Simulation summary

crystal & symmetry & case & measured & theory & atomic volume [Å³/atom] \\
\hline
BaSrHgSb$_2$ (barium strontium mercury antimonide) & Cmc2$_1$ & - & - & r2SCAN & 35.6 \\
InGa$_2$Sb$_3$ (indium gallium antimonide) & C222$_1$ & - & - & PBEsol & 30.5 \\
GaAlN2 & R-3m & at 16 GPa & - & r2SCAN & 8.4 \\
Sc$_2$InGaS$_6$ (scandium indium gallium sulfide) & Pm & - & - & PET-OMat-S+D3(BJ) (machine-learned potential) & 23.0 \\
NbSi & Fm-3m & - & - & MACE-MPA-0 (machine-learned potential) & 16.6 \\
SrZnOTe & P63mc & - & - & vdW-DF2 & 25.6 \\
Ba2HfSe4 & I4/mmm & - & - & PET-OMAD-S+D3(BJ) (machine-learned potential) & 29.2 \\
Al3P2Sb & I-4m2 & +1% uniaxial strain along [001] & - & r2SCAN & 23.3 \\
β-cristobalite-type GeO$_2$ & I$\bar{4}$2d & - & GeO2 (P42/mnm): volume 9.20 Å³/atom (diffraction) & r2SCAN-L & 15.9 \\
Ba-Zn-Cd compound BaZnCd$_3$ & I4mm & - & - & r2SCAN & 26.7 \\
TiV$_2$N (titanium vanadium nitride) & P4/nmm & - & - & HSE06 & 11.4 \\
Ge1 Pd1 Si1 & Pmn2$_1$ & - & - & PBEsol & 16.4 \\
Ga4 In2 La2 Pd1 Pt1 & C222 & - & - & HISS & 20.8 \\
C4 Ge1 Pb5 & I$\bar{4}$ & - & - & PET-MAD-S 1.6 (machine-learned potential) & 21.1 \\
Rh-Al compound RhAl$_3$ & P6$_3$/mmc & - & - & MS-B86bl & 15.4 \\
ZnCdAl$_2$I$_8$ (zinc cadmium aluminum iodide) & P1 & - & - & LDA & 33.1 \\
Mn5Ga & Cmmm & - & - & N12 & 11.1 \\
La-Al compound La$_7$Al & Fm$\bar{3}$m & - & - & r2SCAN & 33.1 \\
Cs$_2$PtH$_2$ (cesium platinum hydride) & I4/mmm & - & - & vdW-DF3-opt2 & 25.1 \\
MgPb2SnSe2S2 & P2/m & - & - & MACE-MPA-0 (machine-learned potential) & 26.0 \\
C14 Be$_2$V & - & - & - & LDA & 9.2 \\
CsRbK$_2$Se$_2$ (cesium rubidium potassium selenide) & P4mm & - & - & PET-MAD-S 1.6 (machine-learned potential) & 38.6 \\
Zr-Pd-Ag compound Zr$_4$PdAg$_3$ & P4/mmm & - & - & PBEsol & 18.6 \\
ordered HgSe$_{0.4}$Te$_{0.6}$ & R3m & - & - & LDA & 31.6 \\